compound; space group; system; method; atomic volume [Å³/atom]; expt.
trigonal Hf1 O6 Zr2; P-3m1, #164; -; DFT (PBEsol); 10.8; -
tetragonal C1 N1 Ti4; I-4m2, #119; uniaxial strain ∥ [100]: +2%; GFN1-xTB (tight binding); 12.6; -
Mg3Sb2; P-3m1; -2% biaxial strain in the (10-10) plane; SevenNet-0+D3(BJ) (machine-learned potential); 24.9; unstrained Mg3Sb2 (P-3m1): volume = 26.18 Å³/atom (diffraction)
orthorhombic tridymite (SiO2); C2221, #20; uniaxial strain ∥ [100]: +1%; MACE-MPA-0 (machine-learned potential); 16.0; unstrained SiO2 (C2221): volume = 15.08 Å³/atom (diffraction)
orthorhombic Mn1 Ti1 V1; Imma, #74; -; MACE-MPA-0 (machine-learned potential); 13.9; -
InTlTe; Pnma; -; DFT (PBEsol); 29.4; -
orthorhombic As1 Ga4 N1 P2; Amm2, #38; at a pressure of 8 GPa; GFN1-xTB (tight binding); 18.6; -
trigonal As1 Mn1 Sb1 V1; P3m1, #156; -; DFT (PBEsol); 17.0; -
BaGa2As2; P21/c; -; DFT (PBEsol); 25.3; volume = 25.62 Å³/atom (200 K, diffraction)
rock-salt NaBr; Fm-3m, #225; -; PBEsol+D3(BJ); 24.6; volume = 26.65 Å³/atom (305 K, diffraction)
Mg3Zn2O5; I4/mmm; at 20 GPa; DFT (PBE); 8.9; -
monoclinic Mo1 Nb1 Pt2; Pm, #6; (001)-plane biaxial strain: +1%; MACE-MPA-0 (machine-learned potential); 16.1; -
NdIrAuSi3; P-6m2; -; MACE-MPA-0 (machine-learned potential); 17.7; -
tetragonal Al1 Nb1 O6 Sr2; P4/mmm, #123; -; DFT (PBE); 12.3; -
hexagonal B2 Co3 Zr1; P6/mmm, #191; uniaxial strain ∥ [11-20]: +2%; DFT (PBE); 10.4; unstrained B2 Co3 Zr1 (P6/mmm): volume = 10.39 Å³/atom (diffraction)
rhombohedral Al3 Ga1 O6; R3, #146; at a pressure of 12 GPa; PET-OMAD-S+D3(BJ) (machine-learned potential); 8.3; -
trigonal Li2 O2 Ta1; P-3m1, #164; -; DFT (PBEsol); 9.0; -
orthorhombic Hf1 O4 Sn1; Cmmm, #65; at a pressure of 7.5 GPa; PET-OMat-S (machine-learned potential); 12.2; -
Ag2MnSnS4; I-42m; -2% biaxial strain in the (001) plane; MACE-MPA-0 (machine-learned potential); 23.6; -
cubic HfO2; Fm-3m, #225; -; TPSS; 10.8; volume = 11.15 Å³/atom (diffraction)
tetragonal Lu2 Mg1 O6 Ti1; P4/mmm, #123; -; MACE-MPA-0 (machine-learned potential); 11.2; -
cubic Cs2 F6 Mn1; Fm-3m, #225; -; DFT (PBEsol); 19.5; -
monoclinic Nb1 O6 Rb2 Ta1; Pm, #6; -; DFT (PBEsol); 13.3; -
BaCuGaH6; F-43m; -; DFT (PBEsol); 11.3; -
Ag5PS4Cl2; Amm2; +1.6% biaxial strain in the (010) plane; DFT-LDA; 19.9; unstrained Ag5PS4Cl2 (Amm2): volume = 21.53 Å³/atom (diffraction)
ErCo3B2; P6/mmm; -; PET-OMat-S (machine-learned potential); 10.7; volume = 10.94 Å³/atom (diffraction)
Hg3SeTe2; P-3m1; -; PET-MAD-S 1.6 (machine-learned potential); 26.9; -
trigonal Ba1 Bi2 Pb2; P-3m1, #164; -; DFT-LDA; 36.5; -
orthorhombic C1 N4 Ti4 V1; Immm, #71; (001)-plane biaxial strain: +0.8%; r2SCAN meta-GGA; 9.6; -
4H-ZnS; P63mc; started as P63mc (form 2); r2SCAN meta-GGA; 19.6; volume = 19.81 Å³/atom (4-layer polytype, diffraction)
hexagonal As4 Eu3 Ga1 Na3; P63mc, #186; -; PBE+U; 27.5; -
orthorhombic Mg1 O4 Zn3; Amm2, #38; uniaxial strain ∥ [010]: -1.2%; DFT (PBEsol); 11.8; -